Simulation summary

crystal & space group & system & method & remark & result & experiment \\
\hline
Ag2 Cl6 K1 Sb1 & R3̄, rhombohedral & - & PBEsol & without LO-TO splitting & ω_max(Γ) 244 cm⁻¹ & - \\
Mo2 S1 Se2 Te1 & P3m1, trigonal & - & r2SCAN+rVV10 & without LO-TO splitting & ω_max(Γ) 365 cm⁻¹ & - \\
As5 B2 Ga2 In1 & R3m, rhombohedral & - & PBEsol & without LO-TO splitting & ω_max(Γ) 630 cm⁻¹ & - \\
Au2 Pd1 Sn1 & R3m, rhombohedral & on the lattice of Au2CuSn & PBEsol & - & D(E) averaged from about 0.2 eV below to about 0.2 eV above E_F 0.392 states/eV per atom; average electron speed at the Fermi level 8.444 10⁵ m/s; unscreened plasma energy averaged over polarisation directions 6.971 eV; in-plane Drude plasma frequency 6.856 eV; c-axis Drude plasma frequency 7.194 eV; (ρλ)_avg over directions 9.712 10⁻¹⁶ Ω m² & - \\
Ge1 O4 Ti1 & Cc, monoclinic & - & SevenNet-0 (machine-learned potential) & - & softest optical mode frequency at q = 0 (negative if unstable) 22.94 cm⁻¹ & - \\
alpha-copper indium diselenide & - & +2.4% biaxial strain in the (110) plane & r2SCAN0 & - & average volume per atom 25 Å^3/atom & unstrained CuInSe2 (I-42d): volume = 24.24 Å³/atom (diffraction) \\
Al3 Cu4 Ir1 & P3m1, trigonal & - & WC & - & D(E) averaged from about 0.2 eV below to about 0.2 eV above E_F 0.350 states/eV per atom & - \\
Mg1 Pd3 & I4/mmm, tetragonal & - & PET-OMAD-S (machine-learned potential) & - & average volume per atom 15 Å^3/atom & - \\
Al2 As3 In3 P2 & R3m, rhombohedral & - & PBEsol & - & average volume per atom 25 Å^3/atom & - \\
δ′-dititanium nitride & - & +2% biaxial strain in the (001) plane & r²SCAN & - & average volume per atom 13 Å^3/atom & unstrained Ti2N (I41/amd): volume = 12.58 Å³/atom (diffraction) \\
Hf1 In3 Sc3 Se8 & R3̄m, rhombohedral & - & PET-OMAD-S+D3(BJ) (machine-learned potential) & - & incompressibility 41 GPa & - \\
As1 Ba4 Bi1 O1 & I4mm, tetragonal & - & PBEsol & - & formation energy from the elements -1.5 eV per atom & - \\
Bi1 Br6 Cs1 Mg1 & P312, trigonal & - & HSE06+BSE & - & lowest direct exciton binding energy 1.096 eV; excitation energy of the lowest-lying bright excitonic state 3.345 eV; refractive index at 589 nm including excitonic effects 2.123 & - \\
Cs1 Ir3 Rb2 S6 & Cm, monoclinic & -1% biaxial strain in the (001) plane & PBEsol & without LO-TO splitting & ω_max(Γ) 380 cm⁻¹ & - \\
Al1 In1 K2 O4 & P2/m, monoclinic & on the lattice of K2ScInO4 & WC & - & computed min. direct gap 2.437 eV & - \\
Ga1 Ni2 Pt1 & P4/mmm, tetragonal & - & optB88-vdW & - & average volume per atom 13 Å^3/atom & - \\